[G₀W₀@r2SCAN] GaAlS3 (Cc, no. 9): min. E_g^dir (G0W0, r2SCAN start) = 4.01 eV, offset of the smallest direct gap above the band gap in G0W0 starting from r2SCAN = 0.02 eV
[DFT-r2SCAN] Ge3Te5S (Cc, no. 9), temperature: 300: r2SCAN-BTE phonon thermal conductivity at 300 K, maximised over all directions = 0.38 W/m·K, isotropic average of the lattice thermal conductivity tensor at 300 K without isotopic disorder (phonon Boltzmann equation, r2SCAN meta-GGA) = 0.29 W/m·K, four-phonon contribution to the total scattering rate of heat-carrying phonons at 300 K (BTE, r2SCAN) = 23.2 %, Λ_50 at 300 K (phonon BTE, r2SCAN) = 5.2 nm, lattice thermal conductivity along the a axis at 300 K from the Boltzmann transport equation with r2SCAN = 0.18 W/m·K, b-axis κ_l at T = 300 K obtained by solving the BTE with the r²SCAN functional = 0.32 W/m·K
[DFT-r2SCAN] LiTi2N3 (Cmcm): ΔH_f = -1.6 eV atom⁻¹
[HSE06, on the structure from r2SCAN+U, of the electrons alone, at long wavelengths] Na8Cu4Ti3SnO16 (P-1): RI = 1.978, optical anisotropy Δn = 0.413
[r2SCAN+rVV10] ordered Ga0.25Al0.75Sb (I-42m, no. 121): incompressibility = 57 GPa
[DFT-HSE06] Cd2ZnAsI3 (Pm, no. 6): calculated minimum direct energy gap = 1.86 eV
[PBE0] Ba3La(BO3)3 (R-3, no. 148): magnetic moment per atom = 0.0 μB/atom
[DFT-r2SCAN] TaVMoSi6 (P2): magnetic moment per atom = 0.0 μB/atom
[DFT-r2SCAN] Fe7Al6 (P-1, no. 2): ΔH_f = -0.2 eV atom⁻¹
[vdW-DF3-opt2] Ta2Pb2CS2 (R-3m, no. 166): ΔH_f = -0.7 eV atom⁻¹
[DFT-r2SCAN] Ba2Sr2Ga3Al3O12Te (P23, no. 195): magnetic moment per atom = 0.0 μB/atom
[HSE06+D3] BiSiTe3 (R-3, no. 148): calculated electronic band gap = 1.1 eV; vs experiment: band gap = 0.25 eV (infrared absorption edge)
[DFT-r2SCAN] Ti6Ta2O (I4/mmm, no. 139): maximum magnetic moment on an individual atom = 0.31 Bohr magnetons, saturation magnetization = 0.16 T, absolute spin polarisation at the Fermi level = 21 %, magnetic energy difference ΔE = E_other − E_FM (lowest-energy other order) = 6 meV per magnetic atom
[DFT-r2SCAN] FeMoN2 (P63/mmc, no. 194): D_calc = 7.69 g/cm^3, formation energy with respect to competing phases = -15 meV atom⁻¹, cohesive energy = 5.37 eV atom⁻¹, total DOS at the Fermi energy = 0.38 per eV per atom
[r2SCAN+rVV10] Cs2CdGeSe4(100) surface (Pca21, no. 29): E_surf = 0.4 J/m2
[r2SCAN+rVV10] I-Cu2WSe4: ΔH_f = -0.4 eV atom⁻¹
[r2SCAN+rVV10] Ba4Bi2O(101) surface (I4mm, no. 107): E_surf = 0.6 J/m2
[r2SCAN+rVV10] Bi2Te3-type In2Te3 (R-3m), (0001) surface: E_vac − E_F = 5.5 eV
[r2SCAN+rVV10] CaAu2Si2 (I4/mmm, no. 139): magnetic moment per atom = 0.0 μB/atom
[DFT-r2SCAN] YRuWO6 (Pna21, no. 33): magnetic moment per atom = 0.1 μB/atom
[DFT-r2SCAN] ScSiO2N (C2/m, no. 12): incompressibility = 180 GPa
[Boltzmann equation in r2SCAN, with Ta's mass set to 92.9] ScTa3S6 (R32, no. 155), temperature: 300, mass of: Ta, mass: 92.9: directionally averaged κ_L at 300 K from the r2SCAN phonon BTE with one element's mass altered = 23.33 W/m·K, phonon thermal conductivity κ_ph in the highest-κ direction at 300 K, from the Boltzmann equation with r2SCAN and a modified mass for one element = 29.61 W/m·K, lattice thermal conductivity along the least conductive direction at 300 K (BTE, r2SCAN, one element's atomic mass modified) = 10.78 W/m·K, ratio of maximum to minimum directional lattice thermal conductivity at 300 K from the Boltzmann transport equation with r2SCAN and an altered atomic mass for one element = 2.75, direction-averaged κ_L at 300 K without isotope scattering (r2SCAN phonon BTE, modified atomic mass for one element) = 23.50 W/m·K, average phonon linewidth-to-frequency ratio at 300 K from the r2SCAN Boltzmann transport equation with the mass of one element modified = 0.42 %
[DFT-r2SCAN] PaSn4 (P4/mmm, no. 123): D_calc = 9.04 g/cm^3, cohesive energy = 4.06 eV atom⁻¹, total DOS at the Fermi energy = 0.694 per eV per atom
[HSE06 with spin-orbit coupling where it matters, averaged at 300 K, over all directions] NaSbSe2 (P3112, no. 151), carriers: both: ⟨m_h*⟩ (HSE06) = 1.59 m_0
[r2SCAN+U, without spin-orbit coupling, over all directions] Bi2CoMnO6 (R3, no. 146): effective mass of electrons = 0.70 m_0
[DFT-r2SCAN] coesite (SiO2) (C2/c, no. 15): magnetic moment per atom = 0.0 μB/atom
[r2SCAN+rVV10] La4Mg2N4S (P-3m1, no. 164): atomic volume = 18 Å³/atom
[G₀W₀@r2SCAN] Pt2GaSn (P63/mmc, no. 194), start: r²SCAN: hot-electron lifetime at 2 eV (G0W0) = 9.8 fs, inelastic mean free path (IMFP) of 2 eV electrons from G₀W₀ = 8.1 nm, inelastic lifetime τ of 2 eV holes in the G0W0 approximation = 16.7 fs, inelastic mean free path (IMFP) of 2 eV holes from G₀W₀ = 5.6 nm, inelastic mean free path (IMFP) of 5 eV electrons from G₀W₀ = 2.1 nm
[Boltzmann equation in r2SCAN] Fe2Ga2AlN5 (I-4m2, no. 119), temperature: 300: mean phonon Γ/ω at 300 K (r2SCAN BTE) = 0.31 %, proportion of κ_L due to wave-like phonon tunnelling at 300 K (Boltzmann equation, r2SCAN) = 0.19 %
[r2SCAN+U] Er2Mo2O7 (P21): shear modulus = 68 GPa, Young modulus = 178 GPa
[DFT-r2SCAN] ThOsSb3 (Pbcm, no. 57): shear modulus = 55 GPa, Young modulus = 141 GPa
[DFT-r2SCAN] Na5Sb (Pmmn): shear modulus = 7 GPa, Young modulus = 17 GPa